Computed values

We ran DFT-HSE06 on BaLiP7 (P-1) and found that its theoretical band gap is 2.64 eV.

We ran DFT-HSE06 on Cd2Lu15Na15O32 (C2) and found that its theoretical band gap is 4.70 eV.

We ran r²SCAN+rVV10 on ordered CsSr0.5Ca0.5ThCl7 (Cmcm) and found that its theoretical band gap is 3.73 eV.

When GeBrCl (Pmn21) is calculated with DFT-HSE06, the theoretical band gap is 2.58 eV.

We ran an optimally tuned hybrid with spin-orbit coupling on La2LiAsO6 (R-3) and found that its theoretical band gap is 6.49 eV.

We ran an optimally tuned hybrid with spin-orbit coupling on CaAlTaO5 (C2/c) and found that its theoretical band gap is 6.65 eV.

When Cs2TeO4 (Pnma) is calculated with HSEsol, the theoretical band gap is 4.98 eV.

We ran r²SCAN+rVV10 on TlAuAs (Cmce) and found that its theoretical band gap is 0.00 eV.

We ran DFT-HSE06 on Lu6PtI10 (P-1) and found that its theoretical band gap is 1.41 eV.

When CdLiCsS2 (I-4m2) is calculated with DFT-r2SCAN, the theoretical band gap is 2.69 eV.

We ran DFT-HSE06 on UThCs2Te6 (Fm-3m) and found that its theoretical band gap is 0.00 eV.

When Li4BaTe3 (P4/mmm) is calculated with DFT-HSE06, the theoretical band gap is 2.20 eV.

When SrLi2Si2 (I4/mmm) is calculated with DFT-r2SCAN, the theoretical band gap is 0.00 eV.

When Sc2Co (I4/mcm) (no spin) is calculated with DFT-r2SCAN, the theoretical band gap is 0.00 eV.

When HgS2O7 (P21) is calculated with DFT-r2SCAN, the theoretical band gap is 3.22 eV.

We ran DFT-r2SCAN on Dy2SiTe (Pm) (remark: 4f levels left out) and found that its theoretical band gap is 0.00 eV.

We ran DFT-r2SCAN on CdRbICl2 (P4/mbm) and found that its theoretical band gap is 1.97 eV.

When rhombohedral GeSe is calculated with r²SCAN+rVV10, the theoretical band gap is 0.48 eV. Measurements on GeSe (Pnma) find a band gap of 1.13 eV (single crystal, room-temperature absorption).

When ZrTl2S3 (P21/m) is calculated with DFT-HSE06, the theoretical band gap is 1.41 eV.

We ran DFT-HSE06 on NaLi3(SO4)2 (R-3m) and found that its theoretical band gap is 7.69 eV.

When FeRbSe2 (I-4m2) is calculated with r²SCAN+rVV10, the theoretical band gap is 0.54 eV.

When CsBiSe2O8 (P-3) is calculated with DFT-HSE06, the theoretical band gap is 4.84 eV.

We ran DFT-HSE06 on InCdBr3 (Pnma) and found that its theoretical band gap is 2.67 eV.

We ran DFT-PBE on GaPbB2O5F (Pmn21) and found that its theoretical band gap is 3.39 eV.

We ran DFT-r2SCAN on HfFeO3 (Cmcm) and found that its theoretical band gap is 1.06 eV.

We ran DFT-HSE06 on CuRbCs2O2 (P42/mnm) and found that its theoretical band gap is 2.81 eV.

When half-Heusler ZnLiP is calculated with DFT-HSE06, the theoretical band gap is 1.87 eV. Experimentally, ZnLiP (F-43m) has a band gap of 2.04 eV (half-Heusler).

We ran DFT-HSE06 on ordered Hf0.5Ti0.5O2 (C2/m) and found that its theoretical band gap is 4.35 eV. As measured, Hf0.5Ti0.5O2 (orthorhombic, Pbcn) has an optical gap of 3.42 eV (film, as deposited, indirect allowed transition, XPS Hf:Ti 0.48:0.52, optical absorption).

We ran r²SCAN+rVV10 on BeHF (Cmcm) and found that its theoretical band gap is 6.60 eV.

When Co2SrBaO5 (Pmmm) is calculated with r²SCANh, the theoretical band gap is 1.74 eV.

When Al2Pd2La (I4/mmm) is calculated with DFT-r2SCAN, the theoretical band gap is 0.00 eV.

We ran DFT-r2SCAN on ReSnF6 (R-3) and found that its theoretical band gap is 2.53 eV.